DFT results

Sn3Sc2I8Br4 in P-1, #2
functional: r2SCAN+rVV10
volume per atom: 38.0 Å³ per atom

Ta2MnO5F2 in I-4m2, #119
functional: r2SCAN+U
volume per atom: 14.0 Å³ per atom

TcLi2Br6 in R-3, #148
functional: r2SCAN+rVV10
volume per atom: 25.2 Å³ per atom

Ta2Mo2O11 in R-3m
functional: r²SCAN
volume per atom: 15.7 Å³ per atom

MnAg2CaCl6 in P2_1/m, #11
functional: r2SCAN+U
volume per atom: 24.5 Å³ per atom

ThMgF6 in Fm-3m, #225
functional: r²SCAN
volume per atom: 18.8 Å³ per atom

Fe2Ti4SiP2 in Amm2, #38
functional: PBE
volume per atom: 13.4 Å³ per atom

Lu2TlKO4 in R-3m, #166
functional: PBE
volume per atom: 16.1 Å³ per atom

IrCoBi2Se2 in P2_1, #4
functional: r2SCAN+rVV10
volume per atom: 20.0 Å³ per atom

KOH·2H2O in P4mm, #99
functional: r²SCAN
volume per atom: 9.0 Å³ per atom

aluminium tantalate (AlTaO4) in Pnc2, #30
functional: r²SCAN
volume per atom: 10.1 Å³ per atom
measured: AlTaO4 (C2/m): volume = 11.73 Å³/atom (diffraction)

Cu2MnCl6 in Pnnm
functional: r2SCAN+rVV10
volume per atom: 20.8 Å³ per atom

Ni4FeLu in F-43m, #216
functional: r²SCAN
volume per atom: 12.9 Å³ per atom

FeV2B7 in R-3m, #166
functional: PBE
volume per atom: 7.7 Å³ per atom

Gd2EuSe4 in I-42d, #122
functional: PBE
volume per atom: 25.1 Å³ per atom

Hf5Mg2O12 in P1, #1
functional: r²SCAN
volume per atom: 11.4 Å³ per atom

CrMnRbF6 in F-43m, #216
functional: r2SCAN+U
volume per atom: 14.8 Å³ per atom

cementite (iron carbide) in Pnma, #62
functional: r²SCAN
volume per atom: 9.7 Å³ per atom
measured: volume = 9.68 Å³/atom (180 K, diffraction)

SrCuBi in P63/mmc
functional: PBE
volume per atom: 28.3 Å³ per atom

Rh7Fe9 in Pm-3m, #221
functional: r²SCAN
volume per atom: 13.2 Å³ per atom

FeCrO4H2 in Pm, #6
functional: r2SCAN+rVV10
volume per atom: 8.0 Å³ per atom

MnLu2K2O5 in R3m, #160
functional: r²SCAN
volume per atom: 14.8 Å³ per atom

AlMgLiF6 in P312, #149
functional: r2SCANh
volume per atom: 9.7 Å³ per atom

GaNi3 in P6_3/mmc, #194
functional: r2SCAN+rVV10
volume per atom: 11.0 Å³ per atom